Simulation summary

According to LDA, FePb2C6P6 (P-3, no. 147) has a computed direct gap E_g,dir of 1.103 eV.
According to r2SCAN, TaVP2O10 (P4mm, no. 99) has a computed direct gap E_g,dir of 1.921 eV.
According to DD-r2SCANH, KAuC2N2 (R-3m, no. 166) has a computed direct gap E_g,dir of 6.919 eV.
At the HSE06 level, MgCd2Hg2S5 (R3m) (at 6 GPa) shows a computed direct gap E_g,dir of 1.587 eV.
According to DD-RSH-CAM, massicot (PbO) (+3.6% biaxial strain in (100), no Poisson relaxation) has a computed direct gap E_g,dir of 3.776 eV. Experimentally, unstrained PbO (P4/nmm) has a smallest direct gap of 2.84 eV (300 K, optical absorption).
According to B1WC, C10H4Cl2N2S (P-1) (at 3 GPa) has a computed direct gap E_g,dir of 2.167 eV.
At the r2SCAN+D3(BJ) level, BiAlBr6 (R-3, no. 148) shows a computed direct gap E_g,dir of 2.930 eV.
According to HSEsol, In3BP4 (Amm2, no. 38) (in the Ga3BP4 lattice) has a computed direct gap E_g,dir of 0.821 eV.